Computed values

With SevenNet-0 (machine-learned potential), we obtain for cubic SnSiO4 (F-43m) a polycrystalline shear modulus in the Voigt-Reuss-Hill approximation of 23.74 GPa, a Hill-averaged Young's modulus of 66.10 GPa, a C11 of 118.5 GPa, a C12 of 93.63 GPa, a C44 of 36.57 GPa and a Poisson's ratio (Voigt–Reuss–Hill average) of 0.392.
Calculations on hexagonal yttrium(III) oxide (P6/mmm) (P321 starting geometry) with PBEsol (remark: without LO-TO splitting) yield a highest-frequency Γ mode without LO–TO splitting of 645 cm-1. Measurements on Y2O3 (Ia-3) find a highest zone-centre phonon of 592 cm⁻¹ (powder, Raman).
Calculations on monoclinic Ga5AlP6 (Pm) ((001) in-plane biaxial strain of +1.5%) with GFN1-xTB (tight binding) yield a strain energy of 4.530 meV/atom and a mean in-plane stress σ_∥ (positive = tensile) of 2.129 GPa.
With PET-MAD-S 1.6 (machine-learned potential), we obtain for tetragonal Pb2SSe (P4/nmm) a volume of 28 Å³/atom.
With PBE+D4, we obtain for CdHgZn3Te5 (Cm) (+1% uniaxial strain along [001]) a volume of 31 Å³/atom.
With PBEsol+SOC, we obtain for a 2D form of gallium(II) selenide an in-plane ⟨Y_2D⟩ of 71.73 N/m.
Calculations on Cu2O (Pn-3m) with PBEsol (remark: doubtful) yield a C11 of 139.9 GPa, a C12 of 125.0 GPa, a Poisson's ratio (Voigt–Reuss–Hill average) of 0.478, a longitudinal sound velocity v_l (polycrystalline) of 4.683 km/s, an aggregate shear-wave velocity V_S of 0.951 km/s and an elastic-constant Debye temperature T_D of 138.9 K. Experiment gives it a C11 of 121 GPa, a C12 of 108.6 GPa (cuprite, 293 K), a Poisson's ratio of 0.453 (Cu2O type, 293 K, Hill average from single-crystal elastic constants, ultrasonic pulse), a longitudinal speed of sound of 4.5 km/s (single crystal) and a Debye temperature of 188 K.
Calculations on rhombohedral ZrNbO4 (R-3m) with PBE yield a volume of 11 Å³/atom.
Calculations on MgMnF4 (Cmmm) with PBE (remark: doubtful) yield a directionally averaged hole effective mass (harmonic mean) of 3.700 m_0.
Calculations on Eu4Sm5Ga4 (I4/m) with PBE+U yield a lattice parameter a of 12.19 Å and a c lattice constant of 5.281 Å.
Calculations on orthorhombic NbTi3Si2Ge2 (Pmmm) (under uniaxial strain of +2.25% in the [010] direction, other dimensions fixed) with PBE (remark: doubtful: the k-mesh, or the interpolation on it, may be too coarse) yield a DOS within ~0.2 eV of E_F of 0.612 states/eV per atom.
Calculations on orthorhombic CsInI4 (Cmmm) with PET-MAD-S 1.6 (machine-learned potential) yield a ΔH_f of -1.1 eV/atom.